CsCl-type CdTm (Pm-3m) by revPBE -> longitudinal wave velocity v_l 3.21 km/s, shear-wave speed 1.74 km/s, Debye temperature 191 K
InPd2Zr (Fm-3m) by LDA -> heat of formation -0.75 eV/atom
tetragonal zircon BiVO4 (I41/amd) by RPBE -> heat of formation -1.85 eV/atom
tetragonal F2Zn by PBE (remark: the highest polar mode's) -> TO phonon frequency at Γ 345 cm^-1
scheelite-type GeO4Zr by PBE+D3 -> c33 299 GPa, c44 70.3 GPa, c66 92.1 GPa
cubic EuO3Ti by PBE+D3 -> atomic volume 11.8 A^3/atom [observed: volume = 11.91 Å³/atom (diffraction)]
ceria (CeO2) by r2SCANh -> low-frequency dielectric constant 27.5 [observed: static permittivity = 21.2 (293 K, at 0.5 to 1.5 MHz)]
Ruddlesden-Popper Ba2S4Zr by PBE -> heat of formation -1.94 eV/atom